B3LYP gives Ba (space group Im-3m) a Debye temperature of 99.6 K. As measured, it has a Debye temperature of 110 K (low temperature).
PBE0 gives NiO (space group Fm-3m) a Debye temperature of 632 K. As measured, it has a Debye temperature of 578 K (NaCl type, from elastic constants).
HSE06+D3 gives Al20V2La (space group Fd-3m) a Debye temperature of 607 K. In experiments on it, the Debye temperature is 430 K (CeCr2Al20-type cubic, powder, calorimetric, heat capacity).
HSEsol gives stibnite Sb2S3 (space group Pnma) a Debye temperature of 218 K. When Sb2S3 (Pnma) is measured, the Debye temperature is 310 K (orthorhombic).
PBE0 predicts that La3Te4 (space group I-43d) has a Debye temperature of 171 K. As measured, La3Te4 (I-43d) has a Debye temperature of 205 K (calorimetric, low-temperature heat capacity).
DFT-HSE06 predicts that GaNdO3 (space group Pnma) has a Debye temperature of 507 K. Measurements on it find a Debye temperature of 514.2 K (77 K, from elastic constants, ultrasonic elastic constants).
DFT-HSE06 gives cubic Laves phase Zn2Hf a Debye temperature of 348 K. As measured, it has a Debye temperature of 289 K (calorimetric, low-temperature thermal measurement).
PBE0 predicts that B32 InLi has a Debye temperature of 259 K.
B3LYP predicts that MnGeO3 (space group Pbca) has a Debye temperature of 422 K. When it is measured, the Debye temperature is 230 K (orthopyroxene (enstatite type), calorimetric, from heat capacity between 15.6 and 29 K).
B3LYP predicts that Ni3TeO6 (space group R3) has a Debye temperature of 543 K.
HSEsol gives AgGdGe (space group P-62m) a Debye temperature of 308 K.
B3LYP predicts that Bi-I has a Debye temperature of 91.1 K. Measurements on it find a Debye temperature of 119 K (rhombohedral).
B3LYP gives V4O7 (space group P-1) a Debye temperature of 699 K. When V4O7 (P-1) is measured, the Debye temperature is 729 K.
HSE06+D3 predicts that FeTe2O5Br (space group P2_1/c) (remark: D3 may have made this false; near a switch in D3) has a Debye temperature of 252 K.
PBE0 predicts that ErAG (Al5Er3O12) has a Debye temperature of 637 K. Measurements on it find a Debye temperature of 630 K.
PBE0 gives rhombohedral B4C (space group R-3m) a Debye temperature of 1474 K. As measured, B4C (R-3m) has a Debye temperature of 1370 K (calorimetric).